First-principles data

| Compound | Symmetry | System | Theory | Remark | Calculated bandgap energy [eV] | experiment |
|---|---|---|---|---|---|---|
| LaPt2Ge2 | I4/mmm | on the lattice of LaNi2Ge2 | HSE06 | - | 0.0 | unstrained LaPt2Ge2 (P21/c): band gap = 0 eV (a metal, no gap) |
| MnSeF | P3m1, #156 | +2.25% shear strain between [11-20] and [1-100] | HSE06 | - | 0.0 | - |
| NaLiMgSe₂ | P3m1, #156 | on the lattice of NaLiMgS2 | r2SCAN | - | 3.3 | - |
| NaCuC₂ | P4/mmm, #123 | - | HSE06 | - | 2.0 | - |
| ordered Ca₂AsBr₀.₅I₀.₅ | R3̄m, #166 | +3% shear strain between [11-20] and [1-100] | HSE06 | - | 2.1 | - |
| Al5AsSb4 | R3m | - | vdW-DF2 | - | 0.6 | - |
| W₂Mo | Cmmm, #65 | - | vdW-DF3-opt2 | - | 0.0 | - |
| Na4H2O2BrCl | Pm | -3% uniaxial strain along [010], other dimensions held | CAM-B3LYP | - | 7.6 | - |
| Mg3Cd3SeTe5 | P3m1 | - | HSE06 | - | 2.1 | - |
| tetragonal PbTiO₃ | - | - | HSE06 | - | 3.1 | - |
| ordered SrHgP₀.₅As₀.₅ | P6̄m2, #187 | - | WC | - | 0.0 | - |
| NiAs-type MgSe | - | +1.5% biaxial strain in the (0001) plane, other dimensions held | LDA | - | 2.0 | unstrained MgSe (zinc blende, F-43m): band gap = 4.05 eV (300 K) |
| NiTe₂ | Pa3̄, #205 | on the lattice of PdTe2 | SCAN | - | 0.0 | unstrained NiTe2 (P-3m1): band gap = 0 eV (a metal, no gap) |
| Cd₂YSbO₆ | R3, #146 | - | HSE06 | - | 3.5 | - |
| La2InFeO6 | R-3 | - | LDA | not the ground state | 0.5 | - |
| TiMo3B4 | Pmm2 | on the lattice of TiNb3B4 | HSEsol+SOC | - | 0.0 | - |
| LaYRhPd | Amm2, #38 | - | HISS | - | 0.0 | - |
| PbCd₃Te₄ | Cm, #8 | - | r2SCAN | - | 1.1 | - |
| ordered Hf₂In₀.₅Al₀.₅ | P6̄m2, #187 | - | HSE06 | - | 0.0 | - |
| Cd3Zn3SeTe5 | P3m1 | +3% uniaxial strain along [0001], other dimensions held | r2SCANh | - | 1.1 | - |
| ordered Rb₀.₅Cs₀.₂₅K₀.₂₅AgS | C2/m, #12 | -1% biaxial strain in the (100) plane | LDA | - | 0.3 | - |
| kesterite-type Cu₂ZnSnS₄ | - | +3% uniaxial strain along [001] | evGW0@r2SCAN | - | 1.0 | - |
| Zr₃TaC | Pm3̄m, #221 | - | HISS | - | 0.0 | - |
| NaCdP | P4/nmm, #129 | - | LDA | - | 0.2 | - |
| RuRh2Zn | I-4m2 | - | HSE06 | - | 0.0 | - |
| TiVGe | I4/mmm, #139 | +0.5% uniaxial strain along [100] | HSEsol | - | 0.0 | - |
| YSc₂InN₄ | I4/mmm, #139 | +2% uniaxial strain along [110] | DD-RSH-CAM | - | 1.7 | - |
| AcLuO2Se | C2/m | - | HSE06 | - | 2.8 | - |
| KNa₂Au₃P₂ | R3̄m, #166 | - | HSE06 | - | 0.9 | - |
| rock-salt CaO | Fm-3m | +1.6% biaxial strain in the (111) plane, other dimensions held | HSE06 | - | 5.2 | unstrained CaO (rocksalt, Fm-3m): band gap = 6.9 eV |
| SrZnO₂ | Pnma, #62 | - | HSE06 | - | 3.8 | SrZnO2 (Pnma): band gap = 3.95 eV (nanostructure, optical absorption edge) |
| Cr2O | P-3m1 | - | HSE06 | not the ground state; doubtful | 0.0 | - |